Computed values

EV93 run on Zn4Se3Te [Cm] finished: average electronic part of the relative permittivity = 6.656, n_∞ (orientational average) = 2.580
r2SCAN+D3(BJ) run on LaAuS2O [P21] finished: average electronic part of the relative permittivity = 6.491, n_∞ (orientational average) = 2.548
PBEsol run on yttrium(III) selenide (Y2Se3) [P21/m] (remark: doubtful) finished: average electronic part of the relative permittivity = 7.201, average lattice thermal conductivity at 300 K = 2.772 W/m·K, orientation-averaged phonon thermal conductivity at 300 K for isotopically pure material = 2.799 W/m·K, n_∞ (orientational average) = 2.683
PBEsol run on zinc orthostannate (Zn2SnO4) [I41/amd], P = 9 GPa (remark: doubtful) finished: average electronic part of the relative permittivity = 5.467, n_∞ (orientational average) = 2.338 [experimental value: Zn2SnO4 (Fd-3m): electronic permittivity 4.13 (film, optical reflectance); Zn2SnO4 (Fd-3m) at ambient pressure: refractive index 2]